crystal & symmetry & system & functional & remark & result & observed \\
\hline
Ga4TeSe2S & P3m1 & - & SevenNet-l3i5+D3(BJ) (machine-learned potential) & - & bulk modulus 29 GPa & - \\
ZrTiV2Si4 & Pmmm & - & optB88-vdW & doubtful: it includes the strain energy of another functional's geometry & energy of formation -0.3 eV/atom & - \\
PtMn3 & Pm-3m & - & LAK & not the ground state & calculated band gap 0.0 eV & band gap 0 eV (cubic L1_2, metallic, no gap) \\
Sn2ZnCdO6 & R3 & - & MACE-MPA-0 (machine-learned potential) & without LO-TO splitting & top optical phonon 585 cm-1 & - \\
GaCu2Ag3Pd2 & Pmmm & - & TPSS & - & density of states at the Fermi level 0.224 states/eV per atom & - \\
SnHfSr2O6 & I4/m & - & DFT-r2SCAN & doubtful: it includes the strain energy of another functional's geometry & energy of formation -3.1 eV/atom & - \\
Hg2SSe & P-4m2 & +0.5% (001) biaxial strain & DFT-PBEsol & - & calculated band gap 0.0 eV & - \\
L12 TiPd3 & Pm-3m & on the lattice of TiZn3 & MACE-MPA-0 (machine-learned potential) & - & bulk modulus 190 GPa & - \\